Na1 O2 P1 Pt1 S2 (Ima2, orthorhombic)
functional: DFT (r2SCAN)
average electronic part of the relative permittivity: 3.439
long-wavelength refractive index n_∞ averaged over polarisation directions: 1.855

Au1 In1 Pt2 (P4/mmm, tetragonal)
functional: hybrid DFT (HSE06)
average volume per atom: 16.7 Å^3/atom

Hg1 Mg1 S2 (Pmc21, orthorhombic)
functional: PET-OMAD-S (machine-learned potential)
average volume per atom: 23.8 Å^3/atom

gamma-iron disilicide
functional: OFR2
average volume per atom: 12.7 Å^3/atom
observed: FeSi2 (P4/mmm): volume 12.88 Å³/atom (diffraction)

Sr4ZnS5 (I4/mmm)
functional: evGW@r2SCAN
calculated smallest valence-to-conduction band gap at the same k-point: 3.317 eV

Ag1 Cd1 (P4/mmm, tetragonal)
functional: hybrid DFT (HSE06)
average volume per atom: 19.2 Å^3/atom
observed: Ag1 Cd1 (Pm-3m): volume 18.46 Å³/atom (diffraction)

Au1 Cu1 In1 Y1 (Imm2, orthorhombic)
functional: SOGGA
average volume per atom: 18.8 Å^3/atom

D022 niobium trialuminide (I4/mmm, tetragonal), -1.5% strain applied along the [100] axis
functional: revTPSS
average volume per atom: 15.6 Å^3/atom

La3YO (Pm-3m), at 2 GPa
functional: hybrid DFT (HSE06)
remark: without LO-TO splitting
top zone-centre optical mode: 286 cm⁻¹

F1 H1 O1 Zn1 (Pnma, orthorhombic), +4.5% [100]/[010] shear strain
functional: DFT (PBEsol)
strain energy E_s: 1.788 meV atom⁻¹
τ_shear: 1.357 GPa

Pt5 Rh1 (C2/m, monoclinic)
functional: SevenNet-0 (machine-learned potential)
ΔH_f: 0.00 eV/atom

Sc3NiCu2 (P4/mmm), on the lattice of Sc3NiZn2
functional: hybrid DFT (HSE06)
calculated energy gap: 0.00 eV